{"compound": "PbSe2", "space_group": "I4/mcm", "system": "N-on-Se substitution (N_Se), 1 in 16", "method": "HSE06", "calculated width of the largest electronic gap close to EF [eV]": 0.205, "calculated ε(lowest unoccupied) − ε(highest occupied) [eV]": 0.000}
{"compound": "MgH4O2I2", "space_group": "C2/m", "method": "HSE06", "calculated width of the largest electronic gap close to EF [eV]": 4.828, "calculated ε(lowest unoccupied) − ε(highest occupied) [eV]": 4.828}
{"compound": "AgNi2AsO6", "space_group": "R3", "method": "HISS", "calculated width of the largest electronic gap close to EF [eV]": 1.980, "calculated ε(lowest unoccupied) − ε(highest occupied) [eV]": 1.980, "largest local magnetic moment (spin contribution) [Bohr magnetons]": 1.759}
{"compound": "Ag4Hg3Sn2Se9", "space_group": "P1", "method": "CAM-B3LYP+SOC", "remark": "doubtful", "calculated width of the largest electronic gap close to EF [eV]": 2.953, "calculated ε(lowest unoccupied) − ε(highest occupied) [eV]": 2.953}
{"compound": "zinc-blende InP", "space_group": "F-43m", "system": "Bi substituting for In, 1 in 16", "method": "B1WC", "calculated width of the largest electronic gap close to EF [eV]": 0.979, "calculated ε(lowest unoccupied) − ε(highest occupied) [eV]": 0.979, "measured": "undoped InP (F-43m): band gap = 1.35 eV (300 K)"}
{"compound": "AgAlO2", "space_group": "Pna21", "system": "H-on-O substitution (H_O) (2-fold site), 1 in 16", "method": "r2SCAN", "calculated width of the largest electronic gap close to EF [eV]": 1.501, "calculated ε(lowest unoccupied) − ε(highest occupied) [eV]": 0.000, "measured": "undoped AgAlO2 (Pna21): band gap = 2.95 eV (powder)"}
{"compound": "Sc2ZnSnN4", "space_group": "Pm", "system": "Mg substituting for Zn, 1 in 4", "method": "PBEsol", "calculated width of the largest electronic gap close to EF [eV]": 0.902, "calculated ε(lowest unoccupied) − ε(highest occupied) [eV]": 0.902}
{"compound": "Rb2RhF6", "space_group": "P-3m1", "system": "neutral Rb vacancy (V_Rb), 27-atom cell", "method": "vdW-DF2", "calculated width of the largest electronic gap close to EF [eV]": 2.281, "calculated ε(lowest unoccupied) − ε(highest occupied) [eV]": 0.000}
{"compound": "M-type LuTaO4", "system": "Zn-on-Ta substitution (Zn_Ta), 1 in 4", "method": "HSE06", "calculated width of the largest electronic gap close to EF [eV]": 3.212, "calculated ε(lowest unoccupied) − ε(highest occupied) [eV]": 0.606, "net spin magnetisation per cell [Bohr magnetons]": 3, "largest local magnetic moment (spin contribution) [Bohr magnetons]": 0.732}
{"compound": "Ag3VTe4", "space_group": "P-43m", "system": "Bi-on-Te substitution (Bi_Te), 1 in 16", "method": "r2SCAN+SOC", "calculated width of the largest electronic gap close to EF [eV]": 0.281, "calculated ε(lowest unoccupied) − ε(highest occupied) [eV]": 0.000}
{"compound": "cubic pyrochlore Ca2Ta2O7", "system": "Fe-on-Ta substitution (Fe_Ta), 1 in 8", "method": "HSE06", "remark": "doubtful", "calculated width of the largest electronic gap close to EF [eV]": 0.799}
{"compound": "CrN2", "space_group": "P63/mmc", "system": "W-on-Cr substitution (W_Cr), 1 in 18", "method": "HSE06", "calculated width of the largest electronic gap close to EF [eV]": 0.750, "calculated ε(lowest unoccupied) − ε(highest occupied) [eV]": 0.750}
{"compound": "Na4Ag2PSb", "space_group": "Amm2", "system": "neutral Na-on-Ag antisite, 32-atom cell", "method": "LDA", "calculated width of the largest electronic gap close to EF [eV]": 0.350, "calculated ε(lowest unoccupied) − ε(highest occupied) [eV]": 0.350}
{"compound": "ordered YSc1.5In0.5N3", "space_group": "P2/m", "method": "HISS", "calculated width of the largest electronic gap close to EF [eV]": 2.167, "calculated ε(lowest unoccupied) − ε(highest occupied) [eV]": 2.167}
{"compound": "Cs2SnCl2I2", "space_group": "I4/mmm", "system": "neutral Cl vacancy (V_Cl), 35-atom cell", "method": "r2SCAN", "calculated width of the largest electronic gap close to EF [eV]": 0.644, "calculated ε(lowest unoccupied) − ε(highest occupied) [eV]": 0.644, "measured": "undoped Cs2SnCl2I2 (I4/mmm): optical gap = 2.62 eV"}
{"compound": "InAl3PAs3", "space_group": "R3m", "system": "Cd substituting for In, 1 in 4", "method": "HSE06", "calculated width of the largest electronic gap close to EF [eV]": 1.832, "calculated ε(lowest unoccupied) − ε(highest occupied) [eV]": 0.000}